Mo₃S₅Se (P3m1) / r2SCAN+D3(BJ)-ATM / calculated minimum direct band gap 1.234 eV
SrIrRh (Imma) / MACE-MPA-0 (machine-learned potential) / isotropic shear modulus μ (Hill approximation) 52.73 GPa / Young's modulus (Voigt–Reuss–Hill average) 138.8 GPa / Voigt-Reuss-Hill Poisson ratio ν_VRH 0.316 / longitudinal wave speed cL in a polycrystal 4.241 km s⁻¹ / transverse sound velocity vt of the polycrystalline aggregate 2.201 km s⁻¹ / Debye temperature derived from elastic moduli 272.7 K
In₃BP₃As (R3m) / PBEsol / ΔEf 0.1 eV atom⁻¹
Ti₃WAl₄ (C2) / PBEsol / lowest optical phonon frequency at Γ (imaginary shown as negative) 48.38 cm⁻¹
ScLaSi₂ (Amm2) / PET-OMat-S (machine-learned potential) / ΔEf -0.7 eV atom⁻¹
TaAuCo (P6₃/mmc) / MACE-MPA-0 (machine-learned potential) / ΔEf 0.0 eV atom⁻¹
NiPtAl₂ (Fm3̄m), same cell size and shape as NiCuAl₂ / PBEsol / calculated band-gap energy 0.0 eV
ordered NbS₀.₇₅Se₁.₂₅ (P3m1), ε_[11̄00] = -1.2%, uniaxial / rVV10 / average volume per atom 22 A^3/atom
GaAlB₃N₅ (R3m) / SevenNet-l3i5 (machine-learned potential) / C44 113.5 GPa / Voigt-Reuss-Hill Poisson ratio ν_VRH 0.299 / Vickers hardness (empirical model) 18.70 GPa / longitudinal wave speed cL in a polycrystal 10.18 km s⁻¹ / transverse sound velocity vt of the polycrystalline aggregate 5.453 km s⁻¹ / Debye temperature derived from elastic moduli 908.8 K
Ca₄BiS₂I (I4/mmm) / HSE06 / average volume per atom 29 A^3/atom
Ti₃Ag₅ (Amm2) / r2SCAN / ΔEf 0.1 eV atom⁻¹
TiWCu (P4/nmm) / PET-MAD-S 1.6 (machine-learned potential) / ΔEf -0.1 eV atom⁻¹
FePdNi4 (F-43m) / PBEsol / K0 206 GPa
ordered In₀.₈Al₀.₂Sb (I4̄) / PBEsol / isotropic shear modulus μ (Hill approximation) 22.01 GPa / Young's modulus (Voigt–Reuss–Hill average) 56.67 GPa / C11 69.25 GPa / C12 29.52 GPa / C13 34.51 GPa / C33 64.28 GPa
ZrSe2 (R3m), on the lattice of MoSe2 / r2SCAN+D3(BJ) (remark: without LO-TO splitting) / highest Γ-point phonon frequency 292 cm⁻¹
Sc₂AsTe (P6₃/mmc) / AM05 / DOS within ~0.2 eV of EF 0.535 states/eV per atom
SnTi₂Te₆ (C2/m) / LDA (remark: doubtful: it includes the strain energy of another functional's geometry) / ΔEf -0.5 eV atom⁻¹
La₃YLu₂Se₃S₃ (Cm) / PBEsol / ΔEf -2.0 eV atom⁻¹
RbKMgCl₄ (I4mm) / r2SCAN / lowest optical phonon frequency at Γ (imaginary shown as negative) 61.08 cm⁻¹ / ε∞ (isotropic average) 2.464 / static refractive index n(0) averaged over directions 1.570 / birefringence (ne − no) -0.011
Sr₂CuZnO₄ (P4/mmm), +2% (001) biaxial strain, out-of-plane dimension fixed / PBEsol / DOS within ~0.2 eV of EF 0.091 states/eV per atom / E_strain 8.514 meV atom⁻¹ / mean biaxial stress (tension positive) 4.169 GPa
IrPdCuGa (F4̄3m), (001) biaxial strain, ε = +2% / WC / calculated band-gap energy 0.0 eV
CH₅NO₂ (Pc), under 1 GPa pressure / HSE06+D3(BJ) / average volume per atom 8 A^3/atom
ordered Sn₀.₁₂₅Ge₀.₇₅Si₀.₁₂₅ (I4̄), (001) biaxial strain, ε = +1% / PBEsol / lowest optical phonon frequency at Γ (imaginary shown as negative) 67.95 cm⁻¹
InGaSSe2 (Cc) / HSE06 / calculated density 4.622 g/cm^3 / mean NN distance 2.346 Å / cell parameter a 6.958 Å / unit cell dimension b 11.87 Å / lattice parameter c 6.943 Å / lattice angle β of the conventional cell 110.2 deg
dizirconium silicide (I4/mcm), (001) biaxial strain, ε = +0.8% / mBEEF / DOS within ~0.2 eV of EF 0.450 states/eV per atom / E_strain 1.923 meV atom⁻¹ / mean biaxial stress (tension positive) 2.140 GPa
K₂ZrRuO₆ (Amm2) / MACE-MPA-0 (machine-learned potential) / K0 50 GPa
Mg2Cd3S3Te2 (R3m) / r2SCAN / average volume per atom 28 A^3/atom
BeCd₃S₂Se₂ (R3m) / PET-OMAD-S (machine-learned potential) / K0 60 GPa
bismuth sulfide iodide (P2₁/m), same cell size and shape as BiSBr / HSE06+D3 / calculated minimum direct band gap 2.408 eV; vs observed: unstrained BiSI (Pnma): smallest direct gap = 1.63 eV (room-temperature photoluminescence peak)
CsKScInCl₆ (R3) / PBEsol / ΔEf -1.9 eV atom⁻¹
CsRbLi2Hg2Se4 (Cmm2), on the lattice of CsRbLi2Hg2Te4 / AM05 / calculated minimum direct band gap 1.892 eV
Mg₂Cu₃Sb (R3̄m) / PBEsol / ΔEf -0.1 eV atom⁻¹